Simulation summary

## Pb2AlNbO6 (space group Pmm2)
DFT (PBE) results
directional harmonic mean hole mass ⟨1/m_h*⟩⁻¹: 0.456 m_e

## HfTi7N8 (space group P2/m), (100) plane strained biaxially by -1%
GFN1-xTB (tight binding) results
cell volume per atom: 9.1 Å^3/atom

## 1T-PtSe2 (space group P-3m1)
optB88-vdW results
remark: doubtful: it relaxed to a cell whose proportions differ from the given one's by over 8%
elastic stiffness constant C13: 27.05 GPa
elastic stiffness constant C33: 24.76 GPa
elastic stiffness constant C44: 20.98 GPa
observed: PtSe2 (layered, P-3m1): C33 31.8 GPa (film, low-frequency Raman and coherent phonon spectroscopy)

## high-temperature clinoenstatite (MgSiO3) (space group C2/c)
SevenNet-l3i5+D3(BJ) (machine-learned potential) results
cell volume per atom: 10.8 Å^3/atom
observed: MgSiO3 (Pbca): volume 10.41 Å³/atom (diffraction)

## In2GaAlO6 (space group P-6m2)
DFT (PBEsol) results
conduction-band effective mass: 0.23 m_e

## Hf2CoPtSi4 (space group Pm), (001) in-plane biaxial strain of +4.5%, no out-of-plane cell relaxation
DFT-LDA results
calculated E_gap: 0.00 eV

## Al6PAs3Sb2 (space group Pmm2), -1.2% uniaxial strain parallel to [010]
DFT-LDA results
longest center-to-vertex distance in the Al coordination polyhedron: 2.604 Å
average Poisson strain: 0.323 %

## Ba2ZrSnO6 (space group P4/mmm)
r2SCAN meta-GGA results
remark: doubtful
directional harmonic mean hole mass ⟨1/m_h*⟩⁻¹: 1.215 m_e